We ran r2SCANh on CuSCN (space group Pbca) and found that its computed band gap is 3.4 eV. As measured, CuSCN (beta, hexagonal (rhombohedral), R3m) has a band gap of 3.6 eV (powder, UV-visible absorption).

When 1T-hafnium ditelluride (space group P$\bar{3}$m1, trigonal) is calculated with revPBE (remark: it relaxed far from the starting structure), the atomic volume is 47 Å^3/atom.

We ran revPBE+D3 on Ba5Ta4O15 (space group P-3m1) and found that its ΔE$_f$ is -3.0 eV per atom.

We ran G0W0@r2SCAN, plus r2SCAN's shift by spin-orbit coupling on RbAuCl4 (space group C2/c) (on the r2SCAN+rVV10 structure) and found that its computed minimum direct band gap is 4.32 eV.